Computed values

[PET-MAD-S 1.6 (machine-learned potential)] CSY2 (P63/mmc): elastic constant C44 = 70.55 GPa, Hill-averaged Poisson ratio = 0.205, longitudinal wave velocity of the polycrystalline aggregate = 6.440 km/s, transverse wave speed c_T in a polycrystalline solid = 3.924 km/s, Debye temperature Θ_D from the average sound velocity = 481.0 K
[PBE0] N (Immm), at 6 GPa: computed energy band gap = 9.0 eV [experimental value: N2 (Pa-3): optical gap 8.5 eV (film, 6 K, VUV absorption)]
[r²SCAN+D3(BJ)-ATM] Cd3Hg2Te5 (Imm2): enthalpy of formation = -0.4 eV per atom
[DFT-PBEsol] Cd2CuGaSe4 (I-4), -2.4% biaxial strain in the (110) plane: strain energy = 8.526 meV/atom, average in-plane stress (tensile positive) = -2.314 GPa
[DD-PBE0] Au4Br3ISe4 (P1): computed direct band gap = 1.204 eV
[DFT-r2SCAN] Cu2GeS3 (Cmc21): minimum optical phonon frequency ω_min at the Γ point (imaginary modes negative) = 64.46 cm-1, average lattice thermal conductivity at 300 K = 7.168 W/mK, mean phonon thermal conductivity κ_ph at 300 K, excluding phonon-isotope scattering = 7.222 W/mK [experimental value: Cu2GeS3 (high-temperature modification, F-43m): thermal conductivity 1.2 W/(m K) (sample with excess chalcogen)]
[DFT-HSE06] CuTi2As3 (P-4m2), on the lattice of CuHf2As3: density of states N(E) averaged over approximately E_F ± 0.2 eV = 0.319 states/eV per atom
[rMS-RPBEl] WC-type NNb: volume = 11 Å³/atom [experimental value: volume 10.44 Å³/atom (diffraction)]